Computed values

Calculations on stibnite Sb2S3 (space group Pnma) (on the r2SCAN+rVV10 structure) with G0W0 and the Wannier-Mott model, for the lowest exciton, which may be dark or indirect (remark: estimated for the indirect exciton, with the direct one at 2.01 eV, and with the binding by the Wannier–Mott model) yield a calculated optical band gap of 1.88 eV. When it is measured, the band gap is 1.7 eV (orthorhombic, 300 K).
Calculations on SiB6 (space group Pm-3m) with optB86b-vdW yield a formation energy per atom of 0.45 eV per atom. In experiments on SiB6 (phase not stated), the formation enthalpy is -122 kJ/mol, or -0.181 eV/atom.
Calculations on Tl2BiP2S7 (space group C2/c) with HSEsol yield a formation energy per atom of -0.43 eV per atom.
Calculations on NaAsS2 (space group P21/c) with vdW-DF-cx yield a cell volume per atom of 22.8 Å^3/atom. Measurements on it find a volume of 23.00 Å³/atom (diffraction).
Calculations on NaCl-type indium monotelluride with rVV10 yield an ω_TO(Γ) of 75.4 cm^-1.
With optB86b-vdW, we obtain for Na2Zn3(SeO3)4 (space group C2/c) a formation energy per atom of -1.29 eV per atom.
With HISS, we obtain for 1T-zirconium disulfide (geometry: r2SCAN-rVV10) a calculated band gap E_g of 2.06 eV. Measurements on it find a band gap of 1.82 eV.
With r2SCANh, we obtain for Cs2Hg6S7 (space group P42nm) (geometry: r2SCAN-rVV10) a calculated band gap E_g of 1.52 eV. Measurements on it find a band gap of 1.61 eV.
With r2SCANh, we obtain for scheelite lithium gadolinium fluoride a cell volume per atom of 12.3 Å^3/atom.
Calculations on LuNi2B2C (lutetium nickel borocarbide) (space group I4/mmm) with revPBE yield a unit cell dimension a of 3.490 Å and a unit-cell parameter c of 10.621 Å. Measurements on it find a = 3.472 Å (298 K).
With HSE06 hybrid DFT, we obtain for dolomite calcium magnesium carbonate a calculated band gap E_g of 7.23 eV.
Calculations on Ba2ZnWO6 (space group Fm-3m) with MS2 yield a formation energy per atom of -2.52 eV per atom.